Task: estimate the r²SCAN result for Ga2MoWO8F2 in P-4m2 (+1.6% uniaxial strain along [100], other dimensions held) (remark: without LO-TO splitting).
Answer: top optical phonon 1011 cm⁻¹

Task: estimate the PET-OMat-S (machine-learned potential) result for In₃As₂Sb in No. 157 (remark: without LO-TO splitting).
Answer: top optical phonon 205 cm⁻¹

Task: estimate the PET-OMat-S (machine-learned potential) result for InGa₃As₂Sb₂ in No. 160 (+3% biaxial strain in the (11-20) plane, other dimensions held) (remark: without LO-TO splitting).
Answer: top optical phonon 222 cm⁻¹

Q: What does PBEsol give for In₂Ga₃P₂As₃ in No. 44 (-2% biaxial strain in the (001) plane) (remark: without LO-TO splitting)?
A: The top optical phonon is 353 cm⁻¹.

Q: What does PBEsol give for La₂AgIn₃ in No. 156 (at 4.5 GPa) (remark: without LO-TO splitting)?
A: The top optical phonon is 173 cm⁻¹.

Task: estimate the PBEsol result for Zr₂TaVN₄ in No. 156 (remark: without LO-TO splitting).
Answer: top optical phonon 664 cm⁻¹

Q: What does rVV10 give for CuSnSeS2 in C2/m (remark: without LO-TO splitting)?
A: The top optical phonon is 333 cm⁻¹.

Task: estimate the PBEsol result for monoclinic barium carbonate (remark: without LO-TO splitting).
Answer: top optical phonon 1428 cm⁻¹
Experimentally, BaCO3 (Pnma) has a highest zone-centre phonon of 1520 cm⁻¹ (unpolarised Raman).

Task: estimate the GFN1-xTB (tight binding) result for skippenite (Bi₂Se₂Te) in No. 166 (+1.2% shear strain between [1-100] and [11-20]) (remark: without LO-TO splitting).
Answer: top optical phonon 208 cm⁻¹
As measured, unstrained Bi2Se2Te (rhombohedral tetradymite-type, R-3m) has a highest zone-centre phonon of 159 cm⁻¹ (300 K, polarised micro-Raman).

Task: estimate the PBEsol result for La2FeAlO6 in I4/m (+3% biaxial strain in the (001) plane) (remark: not the ground state; without LO-TO splitting).
Answer: top optical phonon 707 cm⁻¹

Q: What does optB88-vdW give for rock-salt indium nitride (-1.6% biaxial strain in the (110) plane) (remark: without LO-TO splitting)?
A: The top optical phonon is 295 cm⁻¹.
Experiment gives InN (F-43m) a highest zone-centre phonon of 457 cm⁻¹ (film, Raman scattering).

Task: estimate the HSE06 result for Na₂TeF₆ in No. 162 (remark: without LO-TO splitting).
Answer: top optical phonon 527 cm⁻¹